{"formula": "ordered InAs0.5Sb0.5", "sg": "I-42d", "xc": "HSE06 hybrid DFT", "calculated band gap [eV]": 0.25, "measured": "InAs0.5Sb0.5 (alloy, zinc blende, F-43m): band gap = 0.11 eV (film, 5 K, magneto-infrared transmission)"}
{"formula": "Ru3CuAl6", "sg": "Amm2", "case": "neutral Al-on-Ru antisite defect (next to 9 Al, 4 Cu and 1 Ru), relative to the pure elements, supercell of 30 atoms", "xc": "HSE06 hybrid DFT", "remark": "doubtful: it includes the strain energy of another functional's geometry", "formation energy [eV]": 1.82}
{"formula": "VAlO3", "sg": "P2_1/m", "xc": "r2SCAN meta-GGA", "remark": "not the ground state", "formation energy [eV/atom]": -2.86}
{"formula": "BaCu2Sb2Se6", "sg": "P-1", "xc": "PET-OMat-S (machine-learned potential)", "shear modulus (Hill average) [GPa]": 8.07, "Young's modulus (Hill average) [GPa]": 20.24, "Poisson's ratio (Hill average)": 0.254, "longitudinal speed of sound in a polycrystal [km/s]": 2.315, "transverse speed of sound in a polycrystal [km/s]": 1.330, "elastic Debye temperature [K]": 137.9}
{"formula": "LaPdZn11", "sg": "P-1", "case": "In incorporated on the Zn sublattice (next to 1 Pd and 9 Zn), 1 in every 22 substituted", "xc": "GGA-PBEsol", "density of states within about 0.4 eV of the Fermi level [states/eV per atom]": 0.319}
{"formula": "NiAuIn2", "case": "(11-20) film, approx. thickness 8 Å, Sn instead of the outermost In", "xc": "GGA-PBEsol", "work function [eV]": 4.50}
{"formula": "CaIrGaAl", "sg": "R3m", "xc": "r2SCAN meta-GGA", "lattice constant a [Å]": 4.282, "lattice constant c [Å]": 15.77, "density [g/cm³]": 6.546, "mean distance to the nearest neighbour [Å]": 2.635, "shortest distance between two atoms [Å]": 2.479}
{"formula": "Ca3Pd2Au7", "sg": "C2/m", "case": "Na substituting for Ca (20-fold site), 1 in 9", "xc": "HSE06 hybrid DFT", "density of states within about 0.4 eV of the Fermi level [states/eV per atom]": 0.288}